crystal, symmetry, case, observed, method, volume [Å³/atom]
tetragonal Mg₆SnAl, No. 123, -, -, mBEEF, 21
monoclinic ordered In₀.₂Al₀.₄Ga₀.₄P₀.₂As₀.₈, No. 8, -, -, GFN1-xTB (tight binding), 23
rhombohedral TaZr₃Mo₃Al, No. 146, -, -, vdW-DF2, 20
RbAg2AuS2, C2/m, -, -, r2SCAN, 28
alpha-lithium aluminum oxide, No. 166, -, LiAlO2 (P41212): volume 10.52 Å³/atom (diffraction), PET-MAD-S 1.6 (machine-learned potential), 8
rhombohedral BaIr₂Cu, No. 160, -1.2% biaxial strain in the (0001) plane, -, r²SCAN-L, 23
monoclinic Sr₂PbGe₃Sb₃As, No. 8, -, -, PBEsol, 28
Tl2Ga2S2TeSe, Pm, -, -, LDA, 24
rhombohedral ordered Sr₀.₅Ca₁.₅Ag₃Ga, No. 160, -, -, r²SCAN+SOC, 22
AgPd3Al3, Imm2, -, -, PET-OMAD-S (machine-learned potential), 15
monoclinic ordered AgAlS₀.₅Te₁.₅, No. 5, at 1.5 GPa, -, r2SCAN, 27
orthorhombic CaPd₂AsP₃, No. 44, +2.4% biaxial strain in the (001) plane, -, HSE06, 20
orthorhombic MgCd₂Zn₃Te₆, No. 25, -, -, PBEsol, 31
FeCoAl2, Fm-3m, at 15 GPa, -, PET-OMAD-S (machine-learned potential), 11
chalcopyrite copper aluminum disulfide, -, +3% biaxial strain in the (110) plane, unstrained CuAlS2 (I-42d): volume 18.57 Å³/atom (diffraction), HSE06, 19
NiCu5Sn2, Amm2, -, -, MACE-MPA-0 (machine-learned potential), 14